Computed values

compound	symmetry	system	theory	result	measured
CsLuCdTe3	Cmcm	-	r2SCAN+rVV10	average volume per atom 36.1 A^3/atom	volume = 36.40 Å³/atom (293 K, diffraction)
zinc peroxide (ZnO₂)	Pa3̄, cubic	-	r2SCAN+rVV10	magnetic moment per atom 0.00 μB per atom	-
scandium aluminate perovskite	Pnma, orthorhombic	-	r2SCAN+rVV10	magnetic moment per atom 0.00 μB per atom	-
Lu₃Zr₄Pd₈	I4/mmm, tetragonal	spin-unpolarized	DFT-r2SCAN	calculated bandgap energy 0.00 eV	-
Cr₃AlB₄	Pmmm, orthorhombic	-	DFT-r2SCAN	density 5.38 g/cm^3; cohesive energy Ec 5.23 eV atom⁻¹; D(EF) 0.203 per eV per atom	-
BaTh₂N₃	P3̄m1, trigonal	-	DFT-r2SCAN	average volume per atom 19.1 A^3/atom	-
perovskite-type LuRh₃B(110) surface	-	-	DFT-PBE	surface energy σ 2.15 J/m²	-
Pr₃FeAl₃Si₂	P6̄2m, hexagonal	-	DFT-r2SCAN	average volume per atom 21.2 A^3/atom	-
Tl₃ErBr₆	C2, monoclinic	-	r2SCAN+rVV10	ΔEf -1.40 eV atom⁻¹	-
La₄Pb(101) surface	I4/m, tetragonal	-	r2SCAN+rVV10	work function φ 2.76 eV	-
Rb₂CuHS₂(001) surface	P2₁/m, monoclinic	-	r2SCAN+rVV10	surface energy σ 0.16 J/m²	-
Th2Ga3	Cmcm	-	DFT-PBE	ΔEf -0.59 eV atom⁻¹	-